Simulation summary

Q: What does GW (G0W0@r2SCAN) give for yttrium pentaphosphide (#11)?
A: The calculated least direct gap is 1.38 eV, the quasiparticle weight at valence top is 0.76, the quasiparticle weight at conduction bottom is 0.78, the calculated band gap with spin-orbit coupling is 0.78 eV and the calculated least direct gap with spin-orbit coupling is 1.38 eV.

Task: estimate the r2SCAN+rVV10 result for Cs5Br4Cl (Immm).
Answer: calculated least direct gap 4.90 eV

Task: estimate the HSE06 result for potassium bromate (#160).
Answer: calculated least direct gap 5.20 eV and calculated band gap with spin-orbit coupling 5.11 eV

Task: estimate the HSE06 result for TlCaSbI6 (P312).
Answer: calculated least direct gap 2.83 eV, calculated band gap with spin-orbit coupling 2.06 eV and calculated least direct gap with spin-orbit coupling 2.36 eV

Task: estimate the r2SCAN result for GaPO4 (P21).
Answer: calculated least direct gap 5.43 eV
As measured, GaPO4 (P3121) has a band gap of 7.1 eV.

Task: estimate the HSE06 result for Li₃CuNi₂O₆ (#12).
Answer: calculated least direct gap 2.35 eV

Task: estimate the HSE06 result for Mg8Sn3Si (Pm-3m).
Answer: calculated least direct gap 0.34 eV, calculated band gap with spin-orbit coupling 0.20 eV and calculated least direct gap with spin-orbit coupling 0.20 eV

Q: What does HSE06 give for C5H12BrNO (P21/m)?
A: The calculated least direct gap is 6.36 eV, the calculated band gap with spin-orbit coupling is 6.18 eV and the calculated least direct gap with spin-orbit coupling is 6.26 eV.

Task: estimate the HSE06 result for LiCdTeI (#160).
Answer: calculated least direct gap 2.31 eV, calculated band gap with spin-orbit coupling 2.03 eV and calculated least direct gap with spin-orbit coupling 2.03 eV

Task: estimate the r2SCAN result for K3AmF8 (I4/mmm).
Answer: calculated least direct gap 0.99 eV and calculated band gap with spin-orbit coupling 0.91 eV

Q: What does HSE06 give for Rb₂NpO₄(O₂) (#71)?
A: The calculated least direct gap is 2.59 eV and the calculated band gap with spin-orbit coupling is 2.44 eV.

Q: What does HSE06 give for Gd₃Si₂O₈Br (#46)?
A: The calculated least direct gap is 5.66 eV.